Computed values

When GaNi₄Si₇ (#215) is calculated with r²SCAN, the enthalpy of formation is -0.37 eV atom⁻¹.
When VNb₁₆Ni₇O₄₈ (#5) is calculated with r²SCAN+U, the enthalpy of formation is -2.68 eV atom⁻¹.
We ran r²SCAN on TcSn₁₆Zr₆CeO₄₈ (#143) and found that its enthalpy of formation is -2.30 eV atom⁻¹.
When Ta36InSi17C18 (P-6m2) is calculated with r²SCAN, the enthalpy of formation is -0.55 eV atom⁻¹.
We ran r²SCAN+U on Ti₃O₄ (#2) and found that its enthalpy of formation is -2.93 eV atom⁻¹.
When Al₅Cu₂PtNi₂ (#166) is calculated with r²SCAN, the enthalpy of formation is -0.59 eV atom⁻¹.
When Ba₉Na₁₄K₄O₁₈ (#99) is calculated with r²SCAN+rVV10, the enthalpy of formation is -1.93 eV atom⁻¹.
We ran PBEsol on WTa₃₅N₁₈ (#8) and found that its enthalpy of formation is -1.03 eV atom⁻¹.
We ran r²SCAN+rVV10 on RaO₂ (#139) and found that its enthalpy of formation is -2.05 eV atom⁻¹.
When In₆AgTl₃Li₂Se₁₂ (#12) is calculated with r²SCAN+rVV10, the enthalpy of formation is -0.74 eV atom⁻¹.
When dicalcium aluminosilicate (#19) is calculated with r²SCAN, the enthalpy of formation is -3.32 eV atom⁻¹. As measured, Ca2Al2SiO7 (gehlenite, P-421m) has a formation enthalpy of -3986 kJ/mol (298 K).
When Be₁₂Mg₃LiHPo₈Te₈ (#1) (no spin) is calculated with r²SCAN+rVV10, the enthalpy of formation is -0.35 eV atom⁻¹.
We ran r²SCAN+U on MnP₂O₇ (#2) and found that its enthalpy of formation is -2.25 eV atom⁻¹.
When Al₃Re₉Hf₄Sc₂ (#166) is calculated with r²SCAN, the enthalpy of formation is -0.50 eV atom⁻¹.
We ran rev-vdW-DF2 on HgC₈F₁₅ (#2) and found that its enthalpy of formation is -1.08 eV atom⁻¹.
When Ta₂ZrO₇ (#52) is calculated with r²SCAN, the enthalpy of formation is -3.25 eV atom⁻¹.
When Ir₂La₅O₁₂ (#12) is calculated with r²SCAN, the enthalpy of formation is -2.81 eV atom⁻¹.
When Mo₈Si₁₅As (#99) is calculated with LDA, the enthalpy of formation is -0.55 eV atom⁻¹.
We ran r²SCAN+D4 on YB (R-3m) and found that its enthalpy of formation is -0.43 eV atom⁻¹.
When TiLiNaCl₆ (#148) is calculated with r²SCAN+rVV10, the enthalpy of formation is -1.99 eV atom⁻¹.
We ran r²SCAN+rVV10 on CuMgInTe3 (Cm) and found that its enthalpy of formation is -0.54 eV atom⁻¹.
When Sn₂Pd (#140) is calculated with r²SCAN, the enthalpy of formation is -0.27 eV atom⁻¹. When Sn2Pd (I41/acd) is measured, the formation enthalpy is -150 kJ/mol (at 300 K, by direct drop calorimetry).
We ran r²SCAN+U+rVV10 on copper metagermanate (#12) and found that its enthalpy of formation is -1.43 eV atom⁻¹.
When Cu5Sn4 (C2/m) is calculated with r²SCAN, the enthalpy of formation is 0.03 eV atom⁻¹.
We ran r²SCAN on AlGaHfSi (#119) and found that its enthalpy of formation is -0.39 eV atom⁻¹.
We ran r²SCAN+rVV10 on Ag₂Pt (#63) and found that its enthalpy of formation is 0.00 eV atom⁻¹.
We ran r²SCAN on AgTi₂O (#164) and found that its enthalpy of formation is -1.37 eV atom⁻¹.
We ran r²SCAN+rVV10 on wurtz-stannite CdLi₂SiS₄ and found that its enthalpy of formation is -1.14 eV atom⁻¹.
We ran r²SCAN on CdAu₆Pd (#139) and found that its enthalpy of formation is -0.14 eV atom⁻¹.
We ran r²SCAN on AlV (#123) and found that its enthalpy of formation is -0.30 eV atom⁻¹.
When RuGa₈Ag₇Te₄S₁₂ (#1) is calculated with r²SCAN, the enthalpy of formation is -0.47 eV atom⁻¹.
We ran r²SCAN on Cs2MgGe (Cmcm) and found that its enthalpy of formation is -0.15 eV atom⁻¹.